| crystal | space group | system | theory | remark | result | expt. |
|---|---|---|---|---|---|---|
| calcite-type ScBO3 | R-3c, no. 167 | - | PET-OMat-S (machine-learned potential) | - | volume 10.3 Å³ per atom | volume 9.93 Å³/atom (diffraction) |
| cadmium mercury sulfide (CdHg2S3) | Imm2, no. 44 | - | RPBE | - | volume 27.0 Å³ per atom | - |
| Co-Al compound CoAl | P213, no. 198 | - | DFT-PBE | - | density of states within about 0.2 eV of the Fermi level 0.750 states/eV per atom | - |
| Sr2OSe | R-3m | - | GW (G0W0 from PBE) | - | calculated smallest direct gap 3.550 eV | - |
| Nb6As5P | C2, no. 5 | +3% (001) biaxial strain | HSEsol | - | calculated band gap 0.00 eV | - |
| Sc2P2SeS3Te2 | - | atomically thin sheet | DFT-PBEsol | doubtful | electron affinity 5.15 eV | - |
| rutile TiO2 | - | - | AM05 | - | calculated smallest direct gap 1.810 eV | smallest direct gap 3.2 eV (rutile) |
| cubic GeTe | Fm-3m | - | DFT-r2SCAN | doubtful: it includes the strain energy of another functional's geometry | formation energy 0.00 eV per atom | GeTe (R3m): formation enthalpy -33.5 kJ/mol, or -0.174 eV/atom |
| Al2BN3 | P3m1, no. 156 | - | vdW-DF-cx | - | hole mass (harmonic mean over directions) 0.803 m_e | - |
| niobium tungsten molybdenum silicide (NbWMoSi6) | Fmm2, no. 42 | +1.6% (001) biaxial strain | PET-MAD-S 1.6 (machine-learned potential) | - | volume 14.0 Å³ per atom | - |
| barium zirconium tin oxide (Ba2ZrSnO6) | P4/mmm, no. 123 | - | PET-OMAD-S (machine-learned potential) | - | volume 14.3 Å³ per atom | - |
| cubic perovskite TiBaO3 | - | - | SevenNet-0 (machine-learned potential) | - | formation energy -3.13 eV per atom | TiBaO3 (P4mm): formation enthalpy -1659.8 kJ/mol (298 K) |
| BeSnSSe | P-6m2, no. 187 | pressure: 4 GPa | DFT (LDA) | - | calculated band gap 0.22 eV | - |
| eta2-CuAl | - | +1.2% [001] uniaxial strain | DFT (LDA) | - | density of states within about 0.2 eV of the Fermi level 0.200 states/eV per atom; energy relative to the unstrained cell 0.957 meV/atom; uniaxial stress, positive in tension 2.016 GPa | - |
| gold aluminum chloride (AuAlCl4) | R-3m, no. 166 | - | PBE+D3(BJ) | - | density of states within about 0.2 eV of the Fermi level 1.009 states/eV per atom | - |
| hafnium titanium oxide (HfTiO4) | Pc, no. 7 | - | MACE-MPA-0+D3(BJ) (machine-learned potential) | - | volume 10.9 Å³ per atom | - |